* TiSe (titanium monoselenide) (space group No. 62): r2SCAN atomic volume 17.7 Å^3/atom [expt.: volume = 17.56 Å³/atom (diffraction)]
* Al₂Ni₆Y₃ (space group No. 229): r2SCAN density ρ 6.38 g/cm^3, decomposition energy (negative if stable) -14 meV per atom, cohesive energy (E_coh) 4.84 eV/atom, density of states at the Fermi energy 0.55 per eV per atom
* Pd₄Fe₃ (space group No. 12): r2SCAN density ρ 10.09 g/cm^3, decomposition energy (negative if stable) 35 meV per atom, cohesive energy (E_coh) 4.45 eV/atom, density of states at the Fermi energy 0.53 per eV per atom
* Sb2TeI (space group R-3m): r2SCAN+rVV10 atomic volume 35.2 Å^3/atom
* gurimite (barium orthovanadate): r2SCAN density ρ 5.16 g/cm^3, cohesive energy (E_coh) 6.08 eV/atom [expt.: density = 5.14 g/cm³]
* ZrGeO₄ (zirconium germanate) (space group No. 88): HSE06 theoretical minimum direct energy gap 5.93 eV
* PuCrO₃ (space group No. 62): r2SCAN+U density ρ 9.97 g/cm^3, decomposition energy (negative if stable) -11 meV per atom [expt.: density = 9.727 g/cm³ (perovskite, from unit-cell volume)]
* orthorhombic NiNdO₃, (010) surface plane: r2SCAN surface energy 1.79 J m⁻²